Computed values

At the HSE06 hybrid DFT level, a (010) slab of monoclinic Ag₂AlMn₂S₆ [C2/m] (slab thickness = 10.1 Å) (remark: doubtful) shows a calculated electronic band gap of 0.6 eV.

According to MS1, a (010) slab of triclinic Br₃CsIn [P1̄] (slab thickness = 7.5 Å) has a calculated electronic band gap of 3.2 eV.

According to HSE06 hybrid DFT, orthorhombic BaLuNiO₅Yb [Imm2] (remark: 4f levels left out) has a calculated electronic band gap of 3.4 eV.

According to r2SCAN meta-GGA, triclinic Ba₄Br₄Ge [P1̄] has a calculated electronic band gap of 0.6 eV.

At the HISS level, the (100) surface of InGaSSe [P2/m] (14.2 Å film) shows a calculated electronic band gap of 0.0 eV.

According to r2SCAN meta-GGA, monoclinic HgMg₅Rh [C2/m] has a calculated electronic band gap of 0.0 eV.

According to HSE06 hybrid DFT, a (100) slab of Si₂V₂W (roughly 10 angstroms thick, using the ordered phase's crystallographic axes) has a calculated electronic band gap of 0.0 eV.

According to N12-SX, monoclinic LaAs₂ (lanthanum diarsenide) [P2₁/c] has a calculated electronic band gap of 0.4 eV.

According to HSE06 hybrid DFT, rhombohedral AgSb₃ [R3̄m] has a calculated electronic band gap of 0.0 eV.

According to HISS, a (112̄0) slab of rhombohedral InPSZn [R3m] (slab thickness = 16.0 Å) has a calculated electronic band gap of 2.5 eV.

According to HSE06 hybrid DFT, a (111) slab of cubic BMn₂Rh₆ [Fm3̄m] (slab thickness = 17.9 Å) has a calculated electronic band gap of 0.0 eV.

At the DFT (PBEsol) level, a (100) slab of tetragonal RuVW [P4/nmm] (slab thickness = 7.6 Å) shows a calculated electronic band gap of 0.0 eV.

According to DD-r²SCANH, monoclinic Br₅ClPtRa [Cm] has a calculated electronic band gap of 2.6 eV.

At the HSEsol level, a (0001) slab of LaBr₃ (lanthanum(III) bromide) (approximately 11 Å thick) shows a calculated electronic band gap of 4.5 eV.

At the HISS level, CaCuSi2 [Cmcm] shows a calculated electronic band gap of 0.0 eV.

At the HSE06 hybrid DFT level, a (010) slab of orthorhombic Cl₄Cu₂KTl [I222] (slab thickness = 18.4 Å) shows a calculated electronic band gap of 4.1 eV.

According to HSE06 hybrid DFT, a (100) slab of tetragonal In₇Pd₂Sc [I4/mmm] (slab thickness = 9.0 Å) has a calculated electronic band gap of 0.0 eV.

According to MVS, the (110) surface of HfAuCuZn [F-43m] (6.7 Å film) has a calculated electronic band gap of 0.0 eV.

According to HSE06 hybrid DFT, a (010) slab of monoclinic CeNbO₄ (cerium niobate) [C2/c] (slab thickness = 5.6 Å) (remark: doubtful) has a calculated electronic band gap of 4.1 eV. Measurements on CeNbO4 (C2/c) find an optical gap of 3.25 eV (from a fit with excitons, not a Tauc plot, at room temperature, by diffuse reflectance, on a powder).

According to DFT (PBEsol), a (100) slab of tetragonal Pt₂ScSrZn [I4̄m2] (slab thickness = 8.3 Å) has a calculated electronic band gap of 0.0 eV.

According to HSEsol, tetragonal Al₄Au₃CuLa₂ [P4̄m2] has a calculated electronic band gap of 0.0 eV.

At the optPBE-vdW level, a (101) slab of tetragonal Hf₂Ru [P4/mmm] (slab thickness = 12.3 Å) shows a calculated electronic band gap of 0.0 eV.

At the HSE12s level, the (010) surface of Al5P2As2Sb [Cm] (6.0 Å film) shows a calculated electronic band gap of 0.8 eV.

At the vdW-DF2 level, a (110) film of Hf5RuRh4 (about 9 Å thick, with Cu for the outermost Rh) shows a calculated electronic band gap of 0.0 eV.

According to HSE06 hybrid DFT, a (100) slab of tetragonal CuMgSe₄Zn₂ [I4̄2m] (slab thickness = 5.6 Å) has a calculated electronic band gap of 0.0 eV.

According to r²SCAN+D3(BJ), a freestanding sheet of trigonal CoMn₂O₆ [P3̄1m] (2 ML) has a calculated electronic band gap of 0.8 eV.

According to HSE06 hybrid DFT, L12 FePd₃ [Pm3̄m] has a calculated electronic band gap of 0.0 eV. Measurements on FePd3 (Pm-3m) find a band gap of 0 eV (a metal, no gap).

At the DFT-LDA level, hexagonal C₈La [P6/mmm] shows a calculated electronic band gap of 0.0 eV.

At the PBEsol+DMFT level, a freestanding sheet of monoclinic Mn₂S₆Sn [C2/m] (2 ML) shows a calculated electronic band gap of 1.0 eV.

According to HSE06 hybrid DFT, tetragonal Ba₂NbO₆Ti [P4/mmm] has a calculated electronic band gap of 0.0 eV.

At the HSE06 hybrid DFT level, a (001) slab of monoclinic NaO₂S [P2/c] (slab thickness = 14.4 Å) shows a calculated electronic band gap of 0.0 eV.

According to HSE06 hybrid DFT, a (110) slab of monoclinic Cu₂PdSc₈ [C2/m] (slab thickness = 8.9 Å) has a calculated electronic band gap of 0.0 eV.